Q: What does GGA-PBE give for orthorhombic GeN₂Zn (+1.2% biaxial strain parallel to (001))?
A: The volume is 12.0 Å³ per atom.
Experimentally, unstrained GeN2Zn (Pna21) has a volume of 11.40 Å³/atom (diffraction).

Q: What does SevenNet-l3i5 (machine-learned potential) give for baddeleyite-type HfO₂ (pressurized to 7.5 GPa)?
A: The volume is 11.2 Å³ per atom.
In experiments on HfO2 (P21/c) at ambient pressure, the volume is 11.53 Å³/atom (diffraction).

Task: estimate the GGA-PBE result for CdZnSnO4 [Pmma] (-1.6% biaxial strain in the (001) plane).
Answer: volume 13.2 Å³ per atom

Task: estimate the GGA-PBE result for cubic perovskite HfO₃Pb (initial space group: Pm-3m).
Answer: volume 14.5 Å³ per atom
Experimentally, HfO3Pb (Pbam) has a volume of 13.97 Å³/atom (diffraction).

Task: estimate the PET-OMAD-S+D3(BJ) (machine-learned potential) result for AlGaO₃ [#8] (-1% biaxial strain parallel to (001)).
Answer: volume 9.7 Å³ per atom

Q: What does rigid-ion Morse (force field) give for GeLi₄O₄ [#2] (+2% biaxial strain parallel to (001))?
A: The volume is 10.5 Å³ per atom.
Measurements on unstrained GeLi4O4 (Cmcm) find a volume of 9.60 Å³/atom (diffraction).

Q: What does GGA-PBEsol give for tetragonal BaO₃Ti [#99] (+1.6% biaxial strain parallel to (100))?
A: The volume is 12.9 Å³ per atom.
In the lab, unstrained BaO3Ti (P4mm) shows a volume of 12.86 Å³/atom (diffraction).

Q: What does GGA-PBEsol give for Pd₂Si [#225] (+1% biaxial strain parallel to (001))?
A: The volume is 15.1 Å³ per atom.
Measurements on unstrained Pd2Si (P-62m) find a volume of 13.94 Å³/atom (diffraction).

Q: What does SevenNet-l3i5 (machine-learned potential) give for CrMoN₅W₃ [#156] (-1% strain applied along the [0001] axis)?
A: The volume is 10.1 Å³ per atom.

Task: estimate the GGA-PBEsol result for AlIn₃N₄ [#7] (-1% biaxial strain parallel to (001)).
Answer: volume 13.8 Å³ per atom

Q: What does GGA-PBEsol give for AgCu4NiSn2 [Pm] (-0.8% biaxial strain in the (010) plane)?
A: The volume is 14.2 Å³ per atom.

Q: What does PBEsol+D3 give for CdI2-type I₂Mg?
A: The volume is 33.2 Å³ per atom.
As measured, I2Mg (P-3m1) has a volume of 34.18 Å³/atom (150 K, diffraction).

Q: What does GGA-PBE give for HfNbSi₄Ti₂ [#47] (-2.4% biaxial strain parallel to (001))?
A: The volume is 15.4 Å³ per atom.

Q: What does SevenNet-l3i5 (machine-learned potential) give for C₅Ta₄ [#87] (+1% biaxial strain parallel to (001))?
A: The volume is 12.4 Å³ per atom.

Task: estimate the AM05 result for MgCr2Te4 [Fd-3m] (at 5 GPa).
Answer: volume 25.5 Å³ per atom

Q: What does rigid-ion Morse (force field) give for GeMg₂O₆Ti [#146]?
A: The volume is 10.2 Å³ per atom.